According to r2SCANh, In₂₆SbN₂₇ (F-43m) has an energy of formation of -0.05 eV/atom.
At the HSE06 level, Sb₂O₂Se (Pnnm) shows an energy of formation of -0.79 eV/atom.
According to r2SCAN, Nb₂Fe₃Co (P6₃/mmc) has an energy of formation of -0.05 eV/atom.
According to r2SCAN+rVV10, NaGa₃Ge (I4mm) has an energy of formation of -0.14 eV/atom.
At the r2SCAN+rVV10 level, Ta2Be (I4/mcm) shows an energy of formation of -0.18 eV/atom.
At the HSE06 level, copper selenophosphate (Pmn2₁) shows an energy of formation of -0.28 eV/atom.
At the r2SCAN level, Ca₁₆RhSi₇O₃₂ (Cm) shows an energy of formation of -3.15 eV/atom.
At the r2SCAN level, Mg5CdO6 (C2/m) shows an energy of formation of -2.65 eV/atom.
At the r2SCAN+rVV10 level, BaRh₄As₁₂ (Im-3) shows an energy of formation of -0.59 eV/atom.
According to r2SCAN, Cu₅Sc₅O₁₃ (P1) has an energy of formation of -2.38 eV/atom.
According to r2SCANh, SrAg₈Cd₃Zn₁₂Ga₈S₃₂ (P1) has an energy of formation of -0.85 eV/atom.
At the r2SCAN+rVV10 level, 1T-titanium(IV) sulfide shows an energy of formation of -1.52 eV/atom. Measurements on it find a formation enthalpy of -407 kJ/mol (powder, thermochemical tables of Kubaschewski et al.).
According to r2SCAN+rVV10, Mg₅Al₇O₁₆ (P2/m) has an energy of formation of -3.16 eV/atom.
At the r2SCAN level, HfPtGe (Pnma) shows an energy of formation of -0.96 eV/atom.
At the r2SCAN+rVV10 level, Ti₃NiZn₂ (P-3m1) shows an energy of formation of -0.25 eV/atom.
At the r2SCAN level, LaTaSi (P4/nmm) shows an energy of formation of -0.57 eV/atom.